Simulation summary

With r2SCAN, we obtain for Rh5Ti4Ca (P4/mmm) a theoretical density of 7.80 g/cm³, a formation energy with respect to competing phases of 10 meV atom⁻¹, a crystal binding energy relative to isolated atoms of 5.55 eV atom⁻¹ and a total DOS at the Fermi energy of 0.73 per eV per atom.
Calculations on the (11-20) surface of HoNiCu4 (P-6m2) (no spin) with PBEsol yield a surface formation energy of 1.8 J/m2.
With Boltzmann equation in r2SCAN, we obtain for zinc-blende GaAs (F-43m) a relative coherence contribution to the lattice thermal conductivity at room temperature (BTE, r2SCAN) of 0.00 %, a max-to-min anisotropy ratio of the phonon thermal conductivity at room temperature from r²SCAN BTE calculations of 1.00, a smallest eigenvalue of the κL tensor at room temperature (r2SCAN-BTE) of 44.30 W/(m K), a mean phonon Γ/ω at room temperature (r2SCAN BTE) of 0.50 % and a mean phonon thermal conductivity at room temperature calculated with the r2SCAN functional of 44.3 W/(m K). Experiment gives it a thermal conductivity of 45 W/(m K) (300 K).
Calculations on cinnabar (HgS) (P3221) (temperature: 600, bands: hse06, doping: 20) with Boltzmann transport at a constant relaxation time (r2SCAN's bands fitted to HSE06's, with spin-orbit coupling) yield a S (n-type, 10²⁰ cm⁻³, 600 K, constant τ) of -117 μV/K, a transport effective mass of electrons for n = 10²⁰ cm⁻³ at 600 K of 0.42 m0, a Fermi surface complexity factor at 600 K for an electron concentration of 10²⁰ cm⁻³ of 1.2, a maximum n-type power factor at 600 K (τ = 10 fs) of 9.2 μW/(cm K²), a best-axis power factor S²σ at optimal electron doping at 600 K for a relaxation time of 10 fs of 11.4 μW/(cm K²) and an n-type power factor anisotropy at 600 K (best-axis peak over worst-axis value at the same doping) of 1.5.
Calculations on the (010) surface of Er3Pt (Pnma) with r2SCAN yield an electron work function of 3.0 eV.
With r2SCAN, we obtain for a (001) slab of TlICl4 (Fddd) a surface formation energy of 0.1 J/m2.
Calculations on a (0001) slab of Co8NbHf2Sc (R3m) with r2SCAN yield a surface formation energy of 2.4 J/m2.
Calculations on Pd2CsSb (P4/nmm) with r2SCAN yield a heat of formation of -0.3 eV atom⁻¹.
With r2SCAN, we obtain for a (010) slab of Sm2Si2O7 (P21/c) a surface formation energy of 0.9 J/m2.
With r2SCAN, we obtain for Sc5Ge4 (Cmce) a theoretical density of 4.76 g/cm³, a formation energy with respect to competing phases of -7 meV atom⁻¹, a crystal binding energy relative to isolated atoms of 4.89 eV atom⁻¹ and a total DOS at the Fermi energy of 0.36 per eV per atom.
With GW (G0W0 from r2SCAN), we obtain for double perovskite MgBa2TeO6 (start: r²SCAN) a theoretical band gap Eg of 4.9 eV.
With r2SCAN, we obtain for La2IrCu3 (R-3m) a shear modulus of 20 GPa and an elastic modulus of 58 GPa.
Calculations on BeV8 (I4/mmm) with r2SCAN (remark: the magnetic order is undecided) yield a magnetic moment per atom of 0.0 μ_B/atom.
Calculations on chalcostibite CuSbS2 (temperature: 600, carriers: electrons, doping: 19) with strained cells' stresses (r2SCAN+rVV10) yield a longitudinal elastic modulus (AMSET input) of 97 GPa.
Calculations on SbO5P (C2/c) with r2SCAN+rVV10 yield a heat of formation of -2.0 eV atom⁻¹.
Calculations on a (0001) slab of D019 Rh3Mo with r2SCAN yield a surface formation energy of 2.5 J/m2.
With r2SCAN, we obtain for TaTi2C3 (Pnma) an imaginary part of the interband dielectric function averaged over 800–2500 nm of 8.0, a mean absorption cross section per unit volume of a small sphere in water at wavelengths from 700 to 1350 nm of 11.2 μm² per μm³ and a mean absorption cross section per unit volume of a small sphere in water at wavelengths from 400 to 700 nm of 9.3 μm² per μm³.
Calculations on BeCdSe2 (I-42d) with HSE06 yield a theoretical Eg (direct) of 2.77 eV.
Calculations on GaAl2N3 (Cm) with DD-r2SCANH with spin-orbit coupling yield an energy by which the lowest direct gap exceeds the band gap with the DD-r2SCANH functional of 0.00 eV.
Calculations on ordered Hg0.5Zn0.5S (R3m) with phonons at Γ and the response to a field (r2SCAN+rVV10) yield a zero-frequency dielectric constant ε(0) given to AMSET of 13.8 and an effective polar-mode energy Epo of 24 meV.
Calculations on Ga2Mg2SrN4 (Cm) with r2SCAN yield an ε_inf of 5.47, a min. optical phonon freq. (Γ point) of 88 cm-1, a maximum phonon frequency ω_max at Γ (with NAC) of 737 cm-1 and an average frequency of the IR-active modes of 152 cm-1.
Calculations on Mo4GdRb5O16 (P2/m) with Boltzmann equation in r2SCAN+U (remark: without scattering by spins) yield a ratio of maximum to minimum directional lattice thermal conductivity at room temperature from the Boltzmann transport equation with r2SCAN+U of 1.12, a minimum over directions of the lattice thermal conductivity κl at room temperature from Boltzmann transport using r2SCAN with a Hubbard U correction of 0.65 W/(m K), an average lattice thermal conductivity at room temperature from the Boltzmann transport equation with r2SCAN+U of 0.69 W/(m K) and a r2SCAN+U direction-averaged lattice thermal conductivity κL for 50 nm grains at room temperature of 0.60 W/(m K).
With r2SCAN, we obtain for HfNbInC (P-3m1) a magnetic moment per atom of 0.0 μ_B/atom.
With r2SCAN+U, we obtain for TiCrO4 (P21/c) a maximum local magnetic moment of 1.83 μB, a μ0M of 0.39 T, a magnitude of the spin polarization at the Fermi level of 100 % and a ferromagnetic stabilization energy relative to the lowest competing magnetic order of 6 meV per magnetic atom.
With r2SCAN+rVV10, we obtain for a (10-10) slab of LiSiB (P63mc) an electron work function of 2.4 eV.
Calculations on Al2Ca2O5 (Ima2) (wavelength: 193, thickness: 2000, diameter: 80, bias: 5, gap: G0W0, bands: semilocal) with a photodiode's simulation (drift-diffusion, with G0W0's gap and AMSET on r2SCAN's bands) yield a PD bandwidth of 2.39 GHz, a QE (λ = 193 nm) of 0.00 %, a bandwidth × quantum efficiency of 0.00 GHz and a saturation current density J_sat of 625.6 A/cm².
Calculations on gamma-CuTi with r2SCAN yield a theoretical density of 6.56 g/cm³, a formation energy with respect to competing phases of -10 meV atom⁻¹, a crystal binding energy relative to isolated atoms of 4.42 eV atom⁻¹ and a total DOS at the Fermi energy of 0.58 per eV per atom. Experimentally, CuTi (amorphous) has a density of 6.25 g/cm³.
Calculations on Co2KP2 (I4/mmm) with linear response in PBEsol yield a λe-ph of 0.20.
With r2SCAN, we obtain for BiSr4AsO (I4mm) a theoretical density of 5.16 g/cm³, a formation energy with respect to competing phases of -3 meV atom⁻¹ and a crystal binding energy relative to isolated atoms of 3.95 eV atom⁻¹.
With r2SCAN, we obtain for pseudocubic Si3P4 (P-43m) an incompressibility of 78 GPa.
With r2SCAN, of the electrons alone, at long wavelengths, we obtain for Li11TiAs5 (Cm) a birefringence of 0.215 and a refractive index (RI) of 2.871.
With HSE06, we obtain for Mn4Ta2O9 (P-3c1) a theoretical band gap Eg of 4.0 eV. Measurements on it find a band gap of 3.5 eV (powder, UV-vis diffuse reflectance).